Calculated properties

N substituting for C (site 3 of 6) in TiSiC2 in P3m1 (4.17% N) was studied in RPBE, where its theoretical width of the largest electronic gap close to EF equals 1.253 eV and its theoretical highest occupied to lowest unoccupied eigenvalue gap equals 0.000 eV.
Within HSE06@PBE, the (100) surface of In2AlP2Sb in Imm2 (4.2 Å film) is found to have a VBM depth below vacuum of 5.5 eV.
Ti2CN(10-10) in R-3m (5.2 Å thick film) was studied in r2SCAN+rVV10, where its E_vac − EF equals 4.1 eV.
Within DFT (PBE), NaNbO3(11-20) in R3c (11.0 Å thick film) is found to have a CBM depth below vacuum of 4.0 eV.
The V(Ni) (q = 0) defect in Sc2Ni2In in P4/mbm (calculated in a cell of 30 atoms) was studied in DFT (PBEsol) (remark: doubtful: the average over energy may be far from the value at the Fermi level itself, and can even change the other way), where its near-Fermi-level density of states (DOS, window half-width ≈ 0.4 eV) equals 0.736 states/eV per atom.
In experiments on GaP (F-43m), the volume is 20.24 Å³/atom (diffraction). Within DFT (r2SCAN), zinc-blende GaP in F-43m is found to have an atomic volume of 21 Å³ per atom.
Within DFT (PBE), PtAu in P4/mmm is found to have a D_calc of 19.48 g cm⁻³, a mean nearest-neighbour (NN) spacing of 2.853 Å, a mean bond length at the Pt site for 12-fold coordination of 2.870 Å and a mean bond length at the Au site for 12-fold coordination of 2.870 Å.
Within DFT (PBEsol), Bi4O4TeSe in Cmmm is found to have a G_VRH of 37.29 GPa, a polycrystalline Young's modulus (Hill) of 97.34 GPa, a frequency of the highest optical mode at Γ in the computed cell of 452.2 cm-1, an E_mix (ref. Bi2O2Se and Bi2O2Te, both I4/mmm) of 8.259 meV atom⁻¹, a polycrystalline Poisson's ratio ν (Hill average) of 0.305 and a polycrystalline longitudinal sound velocity of 3.719 km s⁻¹.
As measured, SnS2 (P-3m1) has a band gap of 2.27 eV (monolayer). Within hybrid DFT (HSE06), a 2D sheet of 2H-SnS2 in P-3m1 (1 monolayer) is found to have a theoretical bandgap energy of 2.4 eV.
Within DFT (PBEsol), the H(i) (q = 0) defect in In2GaN3 in P3m1 (36-atom host supercell, chemical potentials taken from the elemental phases) is found to have a formation enthalpy of 0.6 eV.
Within DFT (PBE), Ni6PSn2 in P-62m is found to have a near-Fermi-level density of states (DOS, window half-width ≈ 0.4 eV) of 0.323 states/eV per atom.
Within r2SCAN+D3(BJ), the Mo(W) defect in NbWSSe3 in P3m1 (substituted fraction x = 1/4) (remark: doubtful) is found to have a near-Fermi-level density of states (DOS, window half-width ≈ 0.4 eV) of 0.390 states/eV per atom.
Within rev-vdW-DF2, V substituting for W in WMoSe2Te2 in P3m1 (1 in 4) is found to have a theoretical width of the largest electronic gap close to EF of 0.256 eV and a theoretical highest occupied to lowest unoccupied eigenvalue gap of 0.000 eV.
orthorhombic InS(010) in Pnnm (5.3 Å thick film) was studied in DFT (PBEsol), where its E_vac − EF equals 4.5 eV.
The Si(Mg) (q = 0) defect (6-fold site) in Mg4SnSiO8 in P2/m (calculated in a cell of 28 atoms) was studied in DFT (PBE), where its theoretical width of the largest electronic gap close to EF equals 2.187 eV and its theoretical highest occupied to lowest unoccupied eigenvalue gap equals 1.224 eV.
Co2AgPd in P2/m was studied in MACE-MPA-0 (machine-learned potential), where its E_mix (ref. CoAg and CoPd, both R-3m) equals 19.18 meV atom⁻¹.
Within PW91, HfNbC2 in P4/mmm is found to have a near-Fermi-level density of states (DOS, window half-width ≈ 0.4 eV) of 0.277 states/eV per atom.
Within r2SCAN+D3(BJ)-ATM, La3Sc(100) in Imm2 (7.2 Å thick film) (remark: doubtful: it includes the strain energy of another functional's geometry) is found to have a specific surface energy of 0.9 J/m².
A neutral Al interstitial in Al2GaP3 in P3m1 (24-atom cell, from the pure elements) was studied in DFT (PBE), where its formation enthalpy equals 3.5 eV.
Within MACE-MPA-0 (machine-learned potential), a 2D sheet of Hf2ReS3Se3 is found to have a formation enthalpy of -0.9 eV per atom.
Within PET-MAD-S 1.6+D3(BJ) (machine-learned potential), ZrS2 in P21/c is found to have an atomic volume of 21 Å³ per atom.
A neutral Ag interstitial in AgP2 in P21/c (24-atom cell, P-rich) was studied in DFT (PBE), where its formation enthalpy equals 2.3 eV.
Experiment gives bulk CeS (cubic, Fm-3m) a band gap of 0 eV (metallic, no gap). NaCl-type CeS(110) (5.9 Å thick film) was studied in DFT (PBEsol), where its theoretical bandgap energy equals 0.0 eV.
The V(C) (q = 0) defect in Al2CS in R-3m (calculated in a cell of 28 atoms) was studied in DFT (PBEsol), where its near-Fermi-level density of states (DOS, window half-width ≈ 0.4 eV) equals 0.161 states/eV per atom.
Within DFT (r2SCAN), the (001) surface of B20 PtAl in P213 (9.7 Å film) (remark: doubtful: it includes the strain energy of another functional's geometry) is found to have a specific surface energy of 1.5 J/m².
LaRhGe3 in I4mm was studied in DFT-LDA, where its near-Fermi-level density of states (DOS, window half-width ≈ 0.2 eV) equals 0.325 states/eV per atom.
polar orthorhombic HfO2(100) in Pca21 (10.4 Å thick film) was studied in SevenNet-l3i5 (machine-learned potential) (remark: doubtful: the cells may differ in a second way, such as a distortion that only some of them made, so their differences needn't come from the stated change), where its specific surface energy equals 1.1 J/m².
A neutral Sb-on-Ge antisite (site 2 of 2) in ScGe2SbTe5 in P3m1 (36-atom cell, from the pure elements) was studied in SevenNet-0 (machine-learned potential) (remark: doubtful: it includes the strain energy of another functional's geometry), where its formation enthalpy equals 0.2 eV.
Within PBE0@PBE, OsSnS in Pmn21 is found to have a theoretical bandgap energy of 1.6 eV.
N substituting for O (site 2 of 5) in GeSiO4 in C2 (4.17% N) was studied in PBE+D3, where its total spin moment per cell equals 1 μB and its maximum atom-resolved spin moment equals 0.684 μB.
Within HSE03, the (001) surface of SnF2 in P41212 (10.6 Å film) is found to have a VBM depth below vacuum of 6.2 eV.
BaPbSSe(11-20) in R3m (4.5 Å thick film) was studied in DFT (PBE), where its CBM depth below vacuum equals 1.9 eV.